Calculated properties

Calculations on monoclinic Al₂Cu₂SeTe₃ [C2] with GAM (remark: doubtful) yield an ε_s of 12.
With DFT (PBEsol), we obtain for rhombohedral Ge₄SnSiN₈ [R3m] an ε_s of 17.
With DFT (PBEsol), we obtain for orthorhombic Pb₂SrTe₃ [Immm] an ε_s of 62.
With DFT (PBEsol), we obtain for tetragonal TcKRb₂O₄ [I4̄] (remark: doubtful) an ε_s of 9.
With DFT (PBEsol), we obtain for rhombohedral Sn₂SO₃ [R3̄m] an ε_s of 9.
Calculations on orthorhombic Li₄GeO₄ (lithium orthogermanate) [Cmcm] with DFT (PBEsol) yield an ε_s of 7. Experimentally, it has a static permittivity of 6.99 (powder, Hakki-Coleman microwave resonator).
With DFT (PBEsol), we obtain for monoclinic Pb₂Na₂S₃ [C2/m] an ε_s of 40.
Calculations on rhombohedral GaScO₃ [R3̄] with DFT (PBEsol) yield an ε_s of 16.
Calculations on monoclinic CdLi₂SiTe₂Se₂ [C2] with DFT (PBEsol) yield an ε_s of 10.
With DFT (PBEsol), we obtain for Rb5AuO2Te [P4/mmm] an ε_s of 8.
Calculations on monoclinic LiNaH₆Si₄O₁₂ [Cc] with r2SCAN meta-GGA yield an ε_s of 5.
Calculations on rhombohedral Be₄SeO₇ [R3] with DFT (PBEsol) yield an ε_s of 14.
With r2SCAN meta-GGA, we obtain for rhombohedral Bi₃ScS₆ [R3̄] an ε_s of 33.
Calculations on orthorhombic ordered AlP₀.₂Sb₀.₈ [Imm2] with DFT (PBEsol) (remark: doubtful) yield an ε_s of 13.
With DFT (PBEsol), we obtain for monoclinic La₂C₂N₄ClF [Pm] an ε_s of 14.
Calculations on SrPtPoO6 [P312] with DFT (PBEsol) (remark: doubtful) yield an ε_s of 12.
Calculations on orthorhombic Zn₂Mg₅O₇ [Immm] with DFT (PBEsol) yield an ε_s of 14.
Calculations on monoclinic ordered ZnSe₀.₂₅Te₀.₇₅ [Cm] with DFT (PBEsol) (remark: doubtful) yield an ε_s of 11.
With DFT (PBEsol), we obtain for monoclinic NbTaY₂N₄O₂ [Pm] an ε_s of 27.
With DFT (PBEsol), we obtain for orthorhombic SrLiP [Pnma] (remark: doubtful) an ε_s of 19.
Calculations on monoclinic ordered Zn₀.₅Cd₀.₅O₂ [P2₁/c] with DFT (PBEsol) yield an ε_s of 11.
With r²SCAN+D3(BJ), we obtain for monoclinic PdSr₂TeO₆ [C2/m] an ε_s of 11.
Calculations on cubic AgScFr₂Cl₆ [Fm3̄m] with DFT (PBEsol) yield an ε_s of 10.
With DFT (PBEsol), we obtain for Al4ZrSiO10 [Amm2] an ε_s of 16.